Calculated properties

- monoclinic CdSCl (P21/m): PET-OMat-S+D3(BJ) (machine-learned potential) shear modulus (Hill average) 14.39 GPa, Young's modulus (Hill average) 39.48 GPa, Poisson's ratio (Hill average) 0.371
- hexagonal indium sulfide (InS) (P-6m2), on the lattice of InSe: PET-OMat-S+D3(BJ) (machine-learned potential) shear modulus (Hill average) 10.89 GPa, Young's modulus (Hill average) 25.85 GPa, elastic constant C11 54.30 GPa, elastic constant C12 13.69 GPa, elastic constant C13 3.36 GPa, elastic constant C33 11.27 GPa
- rhombohedral ordered Ga0.5Al0.5Sb (R3m): GGA-PBEsol shear modulus (Hill average) 29.82 GPa, Young's modulus (Hill average) 75.30 GPa, elastic constant C11 97.78 GPa, elastic constant C12 33.00 GPa, elastic constant C13 27.53 GPa
- Rh: CHGNet 0.3.0 (machine-learned potential) shear modulus (Hill average) 55.98 GPa, Young's modulus (Hill average) 155.2 GPa, elastic constant C11 273.2 GPa, elastic constant C12 203.8 GPa, elastic constant C44 77.12 GPa, Poisson's ratio (Hill average) 0.386 [experimental value: shear modulus 147 GPa (fcc, 298 K, annealed), Young's modulus 379 GPa (fcc), C11 413 GPa (fcc, 300 K), C12 193.5 GPa (single crystal, 300 K), C44 184.1 GPa (single crystal, 300 K), Poisson's ratio 0.27]
- aluminum antimonide (AlSb): GGA-PBEsol shear modulus (Hill average) 29.08 GPa, Young's modulus (Hill average) 74.01 GPa, elastic constant C11 81.16 GPa, elastic constant C12 40.80 GPa, elastic constant C44 37.14 GPa [experimental value: shear modulus 33 GPa (polycrystal, 298 K), Young's modulus 83 GPa (polycrystal, 298 K), C11 87.7 GPa (cubic), C12 43.4 GPa (cubic), C44 41.55 GPa (sphalerite, 300 K, ultrasonic wave propagation)]
- monoclinic PdCo5Al6 intermetallic (C2/m): MACE-MPA-0 (machine-learned potential) shear modulus (Hill average) 94.82 GPa, Young's modulus (Hill average) 242.3 GPa
- orthorhombic iridium molybdenum oxide (IrMoO5) (Amm2): MACE-MPA-0 (machine-learned potential) shear modulus (Hill average) 49.37 GPa, Young's modulus (Hill average) 133.6 GPa, Poisson's ratio (Hill average) 0.353, longitudinal speed of sound in a polycrystal 5.817 km/s, transverse speed of sound in a polycrystal 2.775 km/s, elastic Debye temperature 389.1 K
- trigonal ordered Sc0.25Ga0.25Al0.5N (P3m1): SevenNet-0 (machine-learned potential) shear modulus (Hill average) 77.59 GPa, Young's modulus (Hill average) 203.1 GPa, elastic constant C11 291.2 GPa, elastic constant C12 123.9 GPa, elastic constant C13 113.4 GPa, elastic constant C33 309.8 GPa
- orthorhombic ZrTaMn intermetallic (Imma): SevenNet-0 (machine-learned potential) (remark: doubtful: it relaxed to a cell whose proportions differ from the given one's by over 8%) shear modulus (Hill average) 29.05 GPa, Young's modulus (Hill average) 82.50 GPa
- YScInN3 (P3m1): PET-OMat-S (machine-learned potential) shear modulus (Hill average) 91.63 GPa, Young's modulus (Hill average) 231.3 GPa, elastic constant C11 315.8 GPa, elastic constant C12 99.36 GPa, elastic constant C13 80.85 GPa, elastic constant C33 306.1 GPa
- cubic titanium oxide (TiO2) (Fd-3m): GGA-PBE shear modulus (Hill average) 17.23 GPa, Young's modulus (Hill average) 48.62 GPa, Poisson's ratio (Hill average) 0.410, longitudinal speed of sound in a polycrystal 7.967 km/s, transverse speed of sound in a polycrystal 3.105 km/s, elastic Debye temperature 359.7 K [experimental value: TiO2 (P42/mnm): Poisson's ratio 0.28 (296 K, purity 99.6%, sample density 4.01 g/cm3); TiO2 (phase not stated): Young's modulus 276 GPa, longitudinal speed of sound 9.26 km/s (298 K), transverse speed of sound 5.15 km/s (isotropic average); TiO2 (rutile, P42/mnm): shear modulus 111 GPa, Debye temperature 784.4 K (298 K, from elastic constants, Hill average of single-crystal elastic constants, ultrasonic pulse)]
- CsH2PO3Te (Cm): MACE-MPA-0 (machine-learned potential) shear modulus (Hill average) 9.08 GPa, Young's modulus (Hill average) 23.44 GPa, Poisson's ratio (Hill average) 0.290, longitudinal speed of sound in a polycrystal 2.992 km/s, transverse speed of sound in a polycrystal 1.626 km/s, elastic Debye temperature 196.9 K
- tetragonal lithium lutetium indium oxide (Li2LuInO4) (I-4m2): SevenNet-l3i5 (machine-learned potential) shear modulus (Hill average) 44.66 GPa, Young's modulus (Hill average) 115.6 GPa, elastic constant C11 196.3 GPa, elastic constant C12 153.2 GPa, elastic constant C13 72.14 GPa, elastic constant C33 69.90 GPa
- W2GeSi3 (I41md): MACE-MPA-0 (machine-learned potential) shear modulus (Hill average) 179.3 GPa, Young's modulus (Hill average) 440.3 GPa, elastic constant C11 557.9 GPa, elastic constant C12 102.8 GPa, elastic constant C13 136.5 GPa, elastic constant C33 561.9 GPa
- tetragonal sodium beryllium germanide (NaBe2Ge2) (P4/nmm): PET-OMAD-S (machine-learned potential) shear modulus (Hill average) 38.88 GPa, Young's modulus (Hill average) 97.86 GPa, elastic constant C11 116.9 GPa, elastic constant C12 45.57 GPa, elastic constant C13 32.43 GPa, elastic constant C33 155.4 GPa
- rhombohedral scandium aluminum oxide (ScAlO3) (R3m): SevenNet-0 (machine-learned potential) shear modulus (Hill average) 88.55 GPa, Young's modulus (Hill average) 229.8 GPa, elastic constant C11 290.4 GPa, elastic constant C12 145.9 GPa, elastic constant C13 132.7 GPa, elastic constant C33 296.5 GPa [experimental value: ScAlO3 (perovskite, Pnma): shear modulus 140 GPa (isotropic aggregate)]
- tetragonal barium lead oxide (BaPbO2) (P4/mmm): MACE-MPA-0 (machine-learned potential) shear modulus (Hill average) 34.63 GPa, Young's modulus (Hill average) 90.41 GPa, elastic constant C11 118.3 GPa, elastic constant C12 59.10 GPa, elastic constant C13 49.54 GPa, elastic constant C33 145.1 GPa
- cubic ordered Ga0.25Al0.75N (P-43m): PET-OMat-S (machine-learned potential) shear modulus (Hill average) 119.5 GPa, Young's modulus (Hill average) 295.2 GPa, elastic constant C11 282.0 GPa, elastic constant C12 138.0 GPa, elastic constant C44 167.7 GPa, Poisson's ratio (Hill average) 0.235
- RuPdCo2Ge4 (Pm): PET-OMat-S (machine-learned potential) shear modulus (Hill average) 61.99 GPa, Young's modulus (Hill average) 163.2 GPa, Poisson's ratio (Hill average) 0.317, longitudinal speed of sound in a polycrystal 5.138 km/s, transverse speed of sound in a polycrystal 2.662 km/s, elastic Debye temperature 362.9 K
- orthorhombic MnCoNi6 intermetallic (Pmm2): MACE-MPA-0 (machine-learned potential) shear modulus (Hill average) 83.03 GPa, Young's modulus (Hill average) 216.9 GPa, Poisson's ratio (Hill average) 0.306, longitudinal speed of sound in a polycrystal 5.855 km/s, transverse speed of sound in a polycrystal 3.095 km/s, elastic Debye temperature 460.9 K
- trigonal TaGeC2 (P3m1): PET-OMat-S (machine-learned potential) shear modulus (Hill average) 73.59 GPa, Young's modulus (Hill average) 193.8 GPa, elastic constant C11 290.8 GPa, elastic constant C12 97.34 GPa, elastic constant C13 119.5 GPa, elastic constant C33 345.0 GPa
- rhombohedral ordered Cd0.25Zn0.75S0.75Se0.25 (R3m): SevenNet-0 (machine-learned potential) shear modulus (Hill average) 23.30 GPa, Young's modulus (Hill average) 62.18 GPa, elastic constant C11 100.4 GPa, elastic constant C12 48.16 GPa, elastic constant C13 40.51 GPa, elastic constant C33 103.5 GPa
- trigonal tin silicide (SnSi5) (P3m1): r2SCAN meta-GGA shear modulus (Hill average) 57.05 GPa, Young's modulus (Hill average) 139.2 GPa, elastic constant C11 163.8 GPa, elastic constant C12 44.21 GPa, elastic constant C13 36.87 GPa
- B20 RuSi: GGA-PBEsol shear modulus (Hill average) 110.4 GPa, Young's modulus (Hill average) 285.8 GPa, elastic constant C11 330.4 GPa, elastic constant C12 181.6 GPa, elastic constant C44 143.9 GPa